First-principles data

Compound, Symmetry, Case, Theory, Remark, Result, measured
α-quartz SiO2, -, -, PBE, -, lattice constant a 5.023 Å; unit-cell parameter c 5.511 Å; density ρ 2.486 g cm⁻³; average nearest-neighbor distance 1.625 Å; d_min(Si–first shell) 1.625 Å; distance from Si to its farthest first-shell neighbor 1.628 Å, "a = 4.914, c = 5.405 Å (α-quartz), density 2.65 g/cm³ (α-quartz (low quartz))"
TiO2, #180, "biaxially strained by +2% in the (10-10) plane, cell otherwise fixed", Buckingham (force field), -, E_strained − E_unstrained 8.565 meV/atom; average of the two in-plane principal stresses (tension taken as positive) 3.114 GPa, -
hcp Ag, -, -, EAM (force field), -, cell volume per atom 17 Å^3/atom, volume 17.81 Å³/atom (diffraction)
ScAlO3, #161, "[0001] axis strained by -3.6%, remaining dimensions unchanged", PBEsol, -, static relative permittivity 15, -
CsYCdN2, #115, -, LDA, doubtful: the gap is so narrow that the bands may be inverted, electron effective mass m* 0.25 m_e, -
Na2VF6, #12, -, BLYP, doubtful: it includes the strain energy of another functional's geometry, formation energy from the elements -2.9 eV atom⁻¹, -
Al3PAsSb, #156, uniaxial [11-20] strain of -2%, PBE, -, mean lateral strain ε_lat 0.470 %, -
SbGaAs2, #115, -, PET-MAD-S 1.6 (machine-learned potential), -, cell volume per atom 28 Å^3/atom, -